First-principles data

LiSbS2 [I41/amd]
functional: PBEsol
V/N: 19.7 A^3/atom

intermetallic PtNiAl3 [P3m1]
functional: PBEsol
remark: without LO-TO splitting
highest-frequency Γ mode without LO–TO splitting: 383 cm⁻¹

FeGa4 [Im-3m]
functional: PET-OMat-S (machine-learned potential)
V/N: 17.3 A^3/atom

AsBrZr, 2D form, in-plane ε_xx = ε_yy = +2%
functional: PET-MAD-S 1.6 (machine-learned potential)
strain-induced change in total energy: 6.210 meV/atom
average in-plane stress (tensile positive): 1.122 N/m

hafnium titanium silicide HfTi3Si4 [Pmmm], -1% biaxial strain parallel to (010)
functional: PBEsol
remark: doubtful
strain-induced change in total energy: 2.566 meV/atom

zirconium tantalum silicide ZrTaSi2 [P21/m]
functional: WC
density of electronic states g(E) within roughly 0.2 eV on either side of the Fermi level: 0.461 states/eV per atom

sodium potassium niobium oxide NaKNb2O6 [R3]
functional: PBEsol
remark: doubtful
harmonic mean of the directional hole effective masses: 1.645 mₑ

NaFeF3 [Cmcm], +1.5% biaxial strain in the (010) plane, other dimensions held
functional: PBE
maximum local spin moment: 3.566 μB
measured: unstrained NaFeF3 (Pnma): ordered moment 4.246 μB (for Fe, 2 K, neutron powder diffraction)